DFT results

formula & space group & method & remark & result & expt. \\
\hline
LaCuOS & P4/nmm, tetragonal & PBE0 & - & length of lattice vector a 3.983 Å; lattice parameter c 8.555 Å & a = 3.999, c = 8.53 Å (X-ray diffraction) \\
2MC-Sb$_5$O$_7$I & - & rev-vdW-DF2 & - & formation enthalpy -1.29 eV/atom & - \\
tetragonal WB & - & B3LYP & - & bulk elastic modulus 343 GPa & bulk modulus 381 GPa (powder, radial X-ray diffraction in a diamond anvil cell to 36 GPa) \\
berthierite (FeSb$_2$S$_4$) & - & BLYP & it relaxed far from the starting structure & spin moment at the Fe site 3.00 μ_B & - \\